Br6EuSn2 in R-3m
functional: r²SCAN+rVV10
calculated band gap in the presence of spin-orbit coupling: 0.00 eV

Se4Ta2V in C2/m
functional: DFT (r2SCAN)
calculated band gap in the presence of spin-orbit coupling: 0.00 eV

CaCd3F12Rb4 in Im-3m
functional: hybrid DFT (HSE06)
calculated band gap in the presence of spin-orbit coupling: 5.75 eV

K4NaO12U3 in Im-3m
functional: DFT (r2SCAN)
calculated band gap in the presence of spin-orbit coupling: 0.00 eV

PdSnSe4 in P2/m
functional: hybrid DFT (HSE06)
calculated band gap in the presence of spin-orbit coupling: 0.00 eV

BiGaSe in P3m1
functional: hybrid DFT (HSE06)
calculated band gap in the presence of spin-orbit coupling: 0.00 eV

PdTe2 in Cmc21
functional: hybrid DFT (HSE06)
calculated band gap in the presence of spin-orbit coupling: 0.00 eV
experimental value: PdTe2 (P-3m1): band gap 0 eV (a metal, no gap)

Rb4AuO in Cmcm
functional: hybrid DFT (HSE06)
calculated band gap in the presence of spin-orbit coupling: 0.00 eV

CaLa5Pt6 in Immm
functional: DFT (r2SCAN)
calculated band gap in the presence of spin-orbit coupling: 0.00 eV

Bi2Pd4Sr3 in C2/m
functional: r²SCAN+rVV10
calculated band gap in the presence of spin-orbit coupling: 0.00 eV

CPbSc3 in Pm-3m
functional: DFT (r2SCAN)
calculated band gap in the presence of spin-orbit coupling: 0.00 eV

IrMgTiZn in F-43m
functional: DFT (r2SCAN)
calculated band gap in the presence of spin-orbit coupling: 0.00 eV

GeLaPt2Sb in P21/m
functional: DFT (r2SCAN)
calculated band gap in the presence of spin-orbit coupling: 0.00 eV

Au5InLa in I-4m2
functional: DFT (r2SCAN)
calculated band gap in the presence of spin-orbit coupling: 0.00 eV

Ba3O9ScTe2 in P-3m1
functional: DFT (r2SCAN)
calculated band gap in the presence of spin-orbit coupling: 0.00 eV

CrS2Sn in Cm
functional: r²SCAN+rVV10
calculated band gap in the presence of spin-orbit coupling: 0.00 eV